DFT results

Crystal	Symmetry	Functional	Remark	Computed band gap [eV]	observed
F40FeIn7Mg8	C2	HSE06	-	5.33	-
In3N4Y	Cm	r2SCAN+rVV10	-	0.66	-
ZnAu2F8	P21/c	r2SCAN+rVV10	-	2.30	-
Ga9Ho2Ru3	Cmcm	r²SCAN	4f levels left out	0.00	-
Y16BiHf15O56	R-3m	HSE06	-	1.12	-
Ba2BiLuO6	R-3	HSE06	-	3.46	-
Li4O10Ti2V3	P-1	r2SCAN+U	-	0.93	-
Au3Sb4Y3	I-43d	HSE06	-	0.97	-
Na2O12P3SnY	Cc	HSE06	-	4.63	-
Nb2O6Sr	Pbcn	HSE06	-	5.37	Nb2O6Sr (P21/c): band gap 4.18 eV (powder, UV-vis diffuse reflectance absorption edge)
Al2CaS2Se2	Cccm	r2SCAN+rVV10	-	3.68	-
GaAl2Te3	C2/m	an optimally tuned hybrid with spin-orbit coupling	-	2.50	-
TlSmW2O8	C2/c	HSE06	4f levels left out	4.35	-
AlSbTe	Pnma	HSE06	-	1.40	-
InO9Ta3	P21/m	HSE06	-	4.50	-
Al7Ga24N32Y	P1	r2SCANh	-	3.59	-